Computed values

DFT-PBE gives CdZn4MgO6 [P3m1] a volume of 13 Å³/atom.

DFT-r2SCAN predicts that Mo2WNbTa2 [Cmm2] ((100) plane strained biaxially by -0.5%) has an a of 3.235 Å, a lattice constant b of 4.599 Å, a unit-cell edge length c of 13.40 Å, a crystallographic density Dx of 13.83 g/cc, an average nearest-neighbor distance ⟨dNN⟩ of 2.753 Å and a distance from niobium to the closest atom in its first coordination shell of 2.760 Å.

DFT-PBE gives AlCu3 [P-3m1] a calculated bandgap of 0.0 eV.

Experiment gives unstrained AlAs (F-43m) a refractive index of 3.18 (near the band-gap wavelength). Experiment gives unstrained AlAs (zinc-blende, F-43m) an electronic permittivity of 8.2. DFT-PBEsol gives AlAs [P6_3mc] (lattice fixed to that of AlP) a lowest optical phonon frequency at Γ (imaginary shown as negative) of 44.95 cm^-1, a one-third of the trace of the high-frequency dielectric tensor of 9.184, a long-wavelength index of refraction (isotropic average) of 3.031 and a birefringence Δn (ne − no) of 0.072.

WC predicts that Ta4GeC3 [P-43m] has a D(E) averaged from about 0.2 eV below to about 0.2 eV above EF of 0.369 states/eV per atom.

PET-MAD-S 1.6+D3(BJ) (machine-learned potential) gives AlInScN3 [Cm] ((001) plane strained biaxially by -2.4%) an E_strained − E_unstrained of 16.72 meV atom⁻¹ and a mean in-plane stress (negative in compression) of -10.69 GPa.

r²SCAN+D3(BJ) predicts that W3TaS8 [Pmm2] has a longest center-to-vertex distance in the W coordination polyhedron of 2.414 Å.

DFT-PBEsol gives SiGa [I-4m2] a volume of 17 Å³/atom.

SCAN predicts that GaNa3F6 [Fm-3m] (remark: doubtful) has a harmonic average of the effective mass of holes over crystal directions of 3.254 m_e.

DFT-PBEsol predicts that SnCdO2 [P4/nmm] has a volume of 20 Å³/atom.

DFT-PBEsol gives PbSrSe2 [R-3m] (lattice fixed to that of CaPbSe2) a lowest optical phonon frequency at Γ (imaginary shown as negative) of 71.93 cm^-1.

Measurements on Cs2GeF6 (Fm-3m) find a volume of 20.18 Å³/atom (diffraction). PET-MAD-S 1.6 (machine-learned potential) gives Cs2GeF6 [Fm-3m] a volume of 20 Å³/atom.

PET-OMAD-S (machine-learned potential) gives NaAgCl2 [P3m1] a compression modulus of 34 GPa.

DFT-PBE predicts that WS3 [Cmce] has a maximum zone-centre phonon frequency ω_max of the modelled cell of 538.5 cm^-1.

In the lab, unstrained Se (trigonal, P3121) shows a highest zone-centre phonon of 233 cm⁻¹ (vibrational spectroscopy). PET-OMat-S+D3(BJ) (machine-learned potential) gives trigonal Se [P3221] (-0.8% biaxial strain in the (10-10) plane) (remark: without LO-TO splitting) a maximum zone-center phonon frequency (no LO-TO splitting) of 209 cm^-1.

rev-vdW-DF2 gives HfSnO4 [P-42_1m] (under uniaxial strain of +3% in the [110] direction) a calculated minimum direct band gap of 2.435 eV.

DFT-PBE predicts that In3YN4 [C2/m] (remark: doubtful: the gap is so narrow that the bands may be inverted) has a CBM effective mass of 0.08 m_e.

DFT-PBE predicts that Sc2SrB2O7 [R32] (lattice fixed to that of BaSc2B2O7) has a calculated minimum direct band gap of 4.328 eV.

In the lab, Pd (Fm-3m) shows a C44 of 70.8 GPa (fcc, single crystal), a Poisson's ratio of 0.39 (fcc), a longitudinal speed of sound of 4540 m/s (fcc, 293 K), a transverse speed of sound of 1900 m/s, or 1.9 km/s (fcc) and a Debye temperature of 275 K (fcc, 298 K, calorimetric). DFT (LDA) gives Pd [Fm-3m] a C44 of 80.18 GPa, a Hill-averaged Poisson ratio of 0.387, a polycrystalline P-wave velocity of 4.929 km s⁻¹, a transverse sound velocity vt of the polycrystalline aggregate of 2.117 km s⁻¹ and a θD from the mean sound velocity of 294.3 K.

DFT-PBEsol gives ordered W0.5Mo0.5Si2 [P2] ((100) plane strained biaxially by +0.5%) an E_strained − E_unstrained of 1.050 meV atom⁻¹ and a mean in-plane stress (negative in compression) of 2.591 GPa.

PBEsol+D3(BJ) predicts that SnAuLi2 [F-43m] ((111) plane strained biaxially by +1.2%) has a D(E) averaged from about 0.2 eV below to about 0.2 eV above EF of 0.258 states/eV per atom and an average electron speed at the Fermi level of 10.35 10⁵ m/s.

DFT-PBE predicts that AlGa2InO6 [R3] (under uniaxial strain of -3% in the [1-100] direction) has a calculated bandgap of 2.4 eV.

WC gives InAuO2 [R-3m] (lattice fixed to that of AgInO2) a D(E) averaged from about 0.2 eV below to about 0.2 eV above EF of 0.191 states/eV per atom and an average electron speed at the Fermi level of 2.080 10⁵ m/s.

r²SCAN+rVV10 predicts that In3PAs2 [Imm2] has a polycrystalline P-wave velocity of 4.412 km s⁻¹, a transverse sound velocity vt of the polycrystalline aggregate of 2.383 km s⁻¹ and a θD from the mean sound velocity of 263.2 K.

r²SCAN+rVV10 gives Fe2Sn [Cmmm] a net magnetization of 0.0 Bohr magnetons per atom.

revPBE predicts that Cu2ScAlO4 [P-3m1] has a calculated bandgap of 1.7 eV.

DFT-r2SCAN gives Mo2NbZr [P2/m] a volume of 18 Å³/atom.

DFT-PBE gives A15 RhNb3 (remark: doubtful: it includes the strain energy of another functional's geometry) an E_form of -0.3 eV per atom.

DFT-r2SCAN gives Fe2CoPtB2 [Fmm2] a net magnetization of 1.1 Bohr magnetons per atom.

PBE+D3(BJ) gives W3MoSe6Te2 [Pm] a volume of 21 Å³/atom.

DFT-PBEsol predicts that Al3InP2As2 [I2_12_12_1] has a volume of 23 Å³/atom.

DFT-PBE gives NbCr3Li2O8 [R-3m] (lattice fixed to that of Li2Ti3NbO8) a net magnetization of 0.6 Bohr magnetons per atom.